{"formula": "TaSn2Se4Te2", "sg": "C2/m", "case": "biaxially strained by +0.5% in the (001) plane", "xc": "r²SCAN+D3(BJ)", "volume [Å³/atom]": 27.8}
{"formula": "GaAl3N4", "sg": "C2/m", "xc": "PBEsol", "volume [Å³/atom]": 8.6}
{"formula": "SnRhZrLi", "sg": "F-43m", "case": "biaxially strained by -0.75% in the (001) plane", "xc": "PBEsol", "volume [Å³/atom]": 16.2}
{"formula": "TaNbSi2C4", "sg": "P3m1", "case": "-3% biaxial strain in the (10-10) plane", "xc": "HSE12s", "volume [Å³/atom]": 11.6}
{"formula": "Sc2Y2Se3S", "sg": "Pm", "case": "biaxially strained by -1% in the (001) plane", "xc": "PET-OMat-S (machine-learned potential)", "volume [Å³/atom]": 21.5}
{"formula": "TlBiS2", "sg": "R-3m", "xc": "r²SCANh", "volume [Å³/atom]": 27.2, "expt.": "volume 26.59 Å³/atom (295 K, diffraction)"}
{"formula": "Ca3S2Te", "sg": "P-3m1", "xc": "r2SCAN", "volume [Å³/atom]": 26.1}
{"formula": "AlVB", "sg": "Cmcm", "xc": "optPBE-vdW", "volume [Å³/atom]": 11.1}